DFT results

Calculations on KO3Br (R3m) (at 4.5 GPa) with r2SCAN meta-GGA yield a unit-cell parameter a of 5.788 angstrom, a c lattice constant of 7.627 angstrom, a density ρ of 3.759 g/cm^3, a mean nearest-neighbor separation of 1.904 angstrom, a shortest K–neighbor distance in the first coordination shell of 2.836 angstrom and a distance from potassium to the furthest atom in its first coordination sphere of 2.923 angstrom. When KO3Br (R3m) at ambient pressure is measured, a = 6.01, c = 8.162 Å (295 K, powder X-ray diffraction) and the density is 3.27 g/cm³.

With HSE06 hybrid DFT, we obtain for zinc-blende AlP (F-43m) (at 6 GPa) a calculated Eg (direct) of 4.675 eV. As measured, AlP (F-43m) at ambient pressure has a smallest direct gap of 3.62 eV (experimental value from Madelung's handbook).

Calculations on NiAs-type RhTe with DFT (PBEsol) yield a calculated energy band gap of 0.00 eV.

With r2SCAN meta-GGA, we obtain for hcp Zn (P6_3/mmc) ((11-20)-plane biaxial strain: +1.5%) a calculated energy band gap of 0.00 eV. Measurements on unstrained Zn (P63/mmc) find a band gap of 0 eV (a metal, no gap).

Calculations on Mo2NbCN2 (I4mm) with optB86b-vdW yield a mean density of states in a window of roughly ±0.2 eV centred on EF of 0.555 states/eV per atom.

With DFT (PBE), we obtain for Cs3Bi (Fm-3m) a directionally averaged hole effective mass (harmonic mean) of 0.649 m_0.

Calculations on LiNi3H4 (Pm-3m) with DFT (PBE) yield an aggregate compressional wave velocity VP of 6.357 km/s, a speed of sound (shear waves, polycrystal) of 3.379 km/s and a Debye temperature from elastic constants of 606.3 K.

Calculations on WPtGe2 (Fm-3m) with PET-MAD-S 1.6 (machine-learned potential) yield an enthalpy of formation of 0.21 eV/atom.

Calculations on ordered Sc0.5In0.5N (R3m) (+2.25% uniaxial deformation along [11-20], cell otherwise fixed) with DFT (PBEsol) yield a mean nearest-neighbor separation of 2.110 angstrom, a shortest Sc–neighbor distance in the first coordination shell of 2.083 angstrom and a distance from scandium to the furthest atom in its first coordination sphere of 2.125 angstrom.

With WC, we obtain for HfTaCN (P3m1) a mean density of states in a window of roughly ±0.2 eV centred on EF of 0.197 states/eV per atom and an average vF of 4.994 10⁵ m/s.

Calculations on TaNbC (P3m1) with DFT (PBE) yield a mean density of states in a window of roughly ±0.2 eV centred on EF of 0.280 states/eV per atom and an average vF of 3.559 10⁵ m/s.

With DFT (PBEsol), we obtain for ZrTi2C3 (Immm) a mean density of states in a window of roughly ±0.2 eV centred on EF of 0.154 states/eV per atom, an arithmetic mean of the Voigt and Reuss shear moduli of 172.1 GPa, a VRH-averaged elastic modulus E of 419.9 GPa, a Poisson's ratio (Voigt–Reuss–Hill average) of 0.220, an aggregate compressional wave velocity VP of 9.206 km/s and a speed of sound (shear waves, polycrystal) of 5.513 km/s.

Calculations on galena (PbS) (Fm-3m) with DFT-LDA yield an atomic volume of 25.1 Å³/atom. As measured, PbS (Fm-3m) has a volume of 25.86 Å³/atom (120 K, diffraction).

Calculations on TaNbWC3 (I4mm) with MS2 (remark: doubtful: it includes the strain energy of another functional's geometry) yield an enthalpy of formation of -0.26 eV/atom.

Calculations on antifluorite Na2Te with r2SCAN meta-GGA yield an electron band mass of 0.24 m_0.

Calculations on β-Sn (I41/amd) with r2SCAN meta-GGA yield a mean density of states in a window of roughly ±0.2 eV centred on EF of 0.447 states/eV per atom, an average vF of 13.27 10⁵ m/s, a Drude plasma energy ħω_p averaged over directions of 9.061 eV, an ωp (basal plane) of 9.288 eV, a c-axis unscreened plasma energy of 8.588 eV and a bulk resistivity × MFP, directional mean of 8.588 10⁻¹⁶ Ω m².